Simulation summary

Within PBE+D3, Bi1 Hg1 O2 (R-3m, no. 166) (remark: doubtful: it includes the strain energy of another functional's geometry) is found to have a total energy with respect to the P63/mmc structure of -0.35 meV/atom.
Within PET-OMAD-S (machine-learned potential), Al2 La1 Lu1 O6 (P4/mmm, no. 123) (pressure: 2.5 GPa) is found to have an atomic volume of 10.3 Å³/atom.
Pt1 Te1 (R-3m, no. 166) (biaxial ε∥ = +2%, (0001) plane) was studied in PW91, where its density of states within about 0.2 eV of the Fermi energy equals 0.486 states/eV per atom and its average Fermi velocity equals 8.125 10⁵ m/s.
Within optB88-vdW, Mo1 S4 Zr1 (P2/m, no. 10) (pressure: 8 GPa) is found to have a density of states within about 0.2 eV of the Fermi energy of 0.574 states/eV per atom.
Within WC, C2 Hf1 Ta1 (P4/mmm, no. 123) is found to have a density of states within about 0.2 eV of the Fermi energy of 0.270 states/eV per atom and an average Fermi velocity of 7.975 10⁵ m/s.
Within PBE+U, CaFe2Nb2O9 (Cmc21) is found to have a formation energy from the elements of -2.62 eV/atom.
Within MACE-MPA-0 (machine-learned potential), titanium dioxide (Pnma, no. 62) (biaxial ε∥ = -3%, (001) plane) is found to have an atomic volume of 17.0 Å³/atom. In experiments on unstrained TiO2 (P42/mnm), the volume is 10.41 Å³/atom (diffraction).
Within DFT-PBE, Cu3 Ni1 (Pm-3m, no. 221) is found to have a density of states within about 0.2 eV of the Fermi energy of 0.526 states/eV per atom.
Within DFT-PBEsol, an isolated sheet of Pt1 S4 Sn1 (uniaxially strained by +3% along a shortest lattice vector) is found to have a conduction-band effective mass of 0.53 mₑ.
Ga2 Hg2 Mn1 (Fmmm, no. 69) (biaxial ε∥ = -3.6%, (001) plane) was studied in DFT-PBEsol (remark: not the ground state), where its density of states within about 0.2 eV of the Fermi energy equals 0.531 states/eV per atom, its spin polarization P close to the Fermi level equals -93.09 %, its maximum site-projected spin moment equals 1.175 Bohr magnetons, its energy relative to the unstrained structure equals 33.34 meV/atom and its average in-plane stress (σxx + σyy)/2 (tensile > 0) equals -8.019 GPa.
Within DFT-PBEsol, Ga2 In1 Sc1 Se6 (R3, no. 146) is found to have a formation energy from the elements of -0.71 eV/atom.
Li1 S2 Y1 (R-3m, no. 166) was studied in DFT-PBEsol, where its lowest Γ-point phonon frequency excluding acoustic modes (imaginary reported as negative) equals 164.8 cm^-1, its ⟨ε∞⟩ equals 6.187, its mean long-wavelength refractive index equals 2.487 and its birefringence (ne − no) equals -0.220.